Computed values

* (PCl₄)(Cl₂)(Br₃) (P1): r2SCAN+D4 V/N 32.1 Å^3/atom
* C₆H₄O₂NCl (nitrochlorobenzene) (P1): r2SCAN+D4 V/N 10.9 Å^3/atom [lab value: volume 11.08 Å³/atom (90 K, diffraction)]